First-principles data

crystal	symmetry	case	functional	remark	result	expt.
Rb2PbCd2Se4	C2/m	at 6 GPa	r2SCAN meta-GGA	-	median photon energy hν for optical transitions 5.075 eV	-
Cd2Sn3O8	C2/m	-	PBE0	-	calculated smallest direct gap 3.572 eV	-
Sn5C4O	Immm	(001) biaxial strain, ε = +1.5%	r2SCAN meta-GGA	-	unit cell dimension a 3.473 Å; lattice parameter b 4.777 Å; c lattice constant 17.08 Å; D_calc 7.706 g/cm³; mean distance to the closest neighbouring atom 2.360 Å; shortest center-to-vertex distance in the C coordination polyhedron 2.339 Å	-
Ag3Au3In2	C2	+3% biaxial strain in the (001) plane	r2SCAN meta-GGA	-	unit cell dimension a 6.173 Å; lattice parameter b 16.90 Å; c lattice constant 5.752 Å; D_calc 12.67 g/cm³; mean distance to the closest neighbouring atom 2.876 Å; shortest center-to-vertex distance in the In coordination polyhedron 2.876 Å	-
Ga2Al5P7	R3m	-	SevenNet-l3i5+D3(BJ) (machine-learned potential)	-	mean atomic volume 20.2 A^3/atom	-
NbTa2TiS8	P2/m	sheared by +1.8% between the [100] and [001] axes	rVV10	-	electronic density of states near the Fermi level (within about 0.4 eV) 0.515 states/eV per atom; strain energy 0.315 meV atom⁻¹; shear stress 0.273 GPa	-
ordered Sr0.25Ca0.75Cu	P3m1	-	r2SCAN meta-GGA	-	single-crystal elastic constant C33 37.46 GPa; single-crystal elastic constant C44 8.51 GPa; ν_VRH 0.306; aggregate compressional wave velocity VP 3.703 km s⁻¹; polycrystalline transverse sound velocity 1.957 km s⁻¹; ΘD (elastic) 215.6 K	-
Bi3Tl4Sb	I4/mmm	-	LDA (VWN)	-	electronic density of states near the Fermi level (within about 0.2 eV) 0.467 states/eV per atom	-
La2GdO4Cl	P4/mmm	-	HSE06 hybrid DFT	-	enthalpy of formation -3.37 eV per atom	-
SnAt2	R-3m	-	r²SCAN+rVV10+SOC	-	calculated energy gap 0.69 eV	-
CoLi4N2	Immm	-	HSE06 hybrid DFT	without LO-TO splitting	top zone-centre optical mode 773 1/cm	-
K2CeAg2S4	C2/m	-1.5% uniaxial strain along [001]	DFT (PBEsol)	doubtful	harmonic mean of the directional hole effective masses 1.051 mₑ	-
GaSe2	P1	-	DFT (PBEsol)	doubtful: this method may have relaxed the cell to another structure than the given one	Hill-averaged shear modulus GH 19.68 GPa; Hill-averaged Young's modulus 47.53 GPa	-
C14H24N2NiO15P4	C2/c	pressurized to 1 GPa	DFT-LDA	-	magnetic moment 0.03 Bohr magnetons per atom	-
rock-salt CdO	-	(001) biaxial strain, ε = +0.8%	SevenNet-l3i5 (machine-learned potential)	-	mean atomic volume 13.8 A^3/atom	unstrained CdO (Fm-3m): volume 12.95 Å³/atom (diffraction)
MgZnSiAl2	I4mm	-	DFT (PBEsol)	doubtful	refractive index n (λ = 193 nm) 0.296	-
CaSn2S3	P-3m1	-	DFT (PBEsol)	-	optical constant k at λ = 193 nm 1.946	-
N-Nb2O5	C2/m	-2% biaxial strain in the (001) plane	r2SCAN meta-GGA	-	average electron effective mass 0.77 mₑ	Nb2O5 (α): electron mass 4 m_e (oxygen-deficient, n-type, Seebeck effect)
IrRu7	P-6m2	-	r2SCAN meta-GGA	-	electronic density of states near the Fermi level (within about 0.2 eV) 0.747 states/eV per atom	-
Ni5Mn	P-62m	(0001) biaxial strain, ε = -0.75%	HSE06 hybrid DFT	-	calculated energy gap 0.00 eV	-
cubic CsPbCl3	Pm-3m	-	MACE-MPA-0 (machine-learned potential)	-	mean atomic volume 38.1 A^3/atom	volume 35.22 Å³/atom (diffraction)
InAsS3Se	P1	-	PET-OMat-S (machine-learned potential)	-	Hill-averaged shear modulus GH 7.08 GPa; Hill-averaged Young's modulus 17.76 GPa; ν_VRH 0.253; aggregate compressional wave velocity VP 2.484 km s⁻¹; polycrystalline transverse sound velocity 1.428 km s⁻¹; ΘD (elastic) 153.6 K	-
AlScMgTe4	I-4	-	MS2	doubtful: it includes the strain energy of another functional's geometry	enthalpy of formation -0.78 eV per atom	-
NbPd2	Immm	+1.2% biaxial strain in the (001) plane	r2SCAN meta-GGA	-	maximum distance from Nb to its first-shell neighbors 2.865 Å; strain perpendicular to the (001) plane -0.920 %	-